HSE gives V6Cu7Al in C2/m a calculated bandgap of 0.0 eV.

HSE predicts that La2TeO6 in P21, no. 4 has a calculated bandgap of 4.9 eV. In the lab, La2TeO6 (P212121) shows an optical gap of 4.3 eV (roughly, at an unstated temperature, from a diffuse-reflectance Tauc plot, on a powder).

HSEsol predicts that Rb2ZnGeSe4 in I-42m, no. 121 has a calculated bandgap of 2.7 eV.

HSE gives KIn(SH)4 in I-4, no. 82 a calculated bandgap of 4.1 eV.

HSE gives Ba4GeSe2 in I-42d, no. 122 a calculated bandgap of 1.1 eV.

HSE gives Sr2GeO4 in I4/mmm, no. 139 a calculated bandgap of 4.7 eV.

DD-RSH-CAM with spin-orbit coupling predicts that monazite-type SrSeO4 has a calculated bandgap of 8.6 eV.

HSE06+D3 gives ZnAlAsS in R3m a calculated bandgap of 2.3 eV.

r²SCAN predicts that MnTiN2 in P2/c, no. 13 has a calculated bandgap of 0.0 eV.

DD-r2SCANH gives Be2SiO4 in R-3 a calculated bandgap of 10.1 eV. When Be2SiO4 (R-3) is measured, the band gap is 8.5 eV (single crystal, 300 K, estimate from VUV reflection and luminescence excitation spectra).

r2SCAN+rVV10 predicts that YMnZr5Mo11O48 in Cm, no. 8 has a calculated bandgap of 1.6 eV.

DD-r2SCANH with spin-orbit coupling predicts that ZnBe4Se5 in P21, no. 4 has a calculated bandgap of 4.4 eV.

HSE gives LiGaAl2O2N2 in P-4m2, no. 115 a calculated bandgap of 4.8 eV.

HSE gives Ba8O(O2)7 in C2/m, no. 12 a calculated bandgap of 3.8 eV.

HSE gives Lu15TaW7TcO48 in P1, no. 1 a calculated bandgap of 3.3 eV.

HSE gives TaNb2O7F in Pmmn, no. 59 a calculated bandgap of 3.9 eV.

r²SCAN predicts that Fe7Pt24 in Pm-3m, no. 221 has a calculated bandgap of 0.0 eV.

HSE predicts that SrBe2P2 in I4/mmm, no. 139 has a calculated bandgap of 1.3 eV.

HSE gives Tl2GeO3 in P212121, no. 19 a calculated bandgap of 2.4 eV.

HSE predicts that K3BiO3 in I-43m has a calculated bandgap of 4.1 eV.

HSE gives ScRhO3 in R-3, no. 148 a calculated bandgap of 3.5 eV.

r²SCAN predicts that LaNiZn in Pnma has a calculated bandgap of 0.0 eV.

r2SCAN+rVV10 predicts that Bi2Sb2S3 in R-3m, no. 166 (remark: without spin-orbit coupling) has a calculated bandgap of 0.0 eV.

DD-r2SCANH with spin-orbit coupling gives Th2N2Te in I4/mmm a calculated bandgap of 2.3 eV.

HSE predicts that monoclinic LaBiOS2 has a calculated bandgap of 1.2 eV. In experiments on LaBiOS2 (layered BiS2-type, P4/nmm), the band gap is 1.1 eV (ceramic, 300 K, ultraviolet photoemission).

HSE predicts that SiSe2 in P21/c, no. 14 has a calculated bandgap of 3.1 eV. Measurements on SiSe2 (phase not stated) find a band gap of 2.4 eV.

HSE gives HfTa9O25 in P-1, no. 2 a calculated bandgap of 0.0 eV.

HSE predicts that Rb2LiLaH6 in Fm-3m, no. 225 has a calculated bandgap of 2.8 eV.

HSE predicts that NaGe28MoTe6Se24 in P1, no. 1 has a calculated bandgap of 0.8 eV.

r2SCAN+U predicts that Ba2CaCrO6 in Cmc21, no. 36 has a calculated bandgap of 1.0 eV.

HSE predicts that Ca16Hf15TeO48 in P1 has a calculated bandgap of 5.3 eV.

TASK gives SrLaAlTiO6 in F-43m, no. 216 a calculated bandgap of 3.7 eV.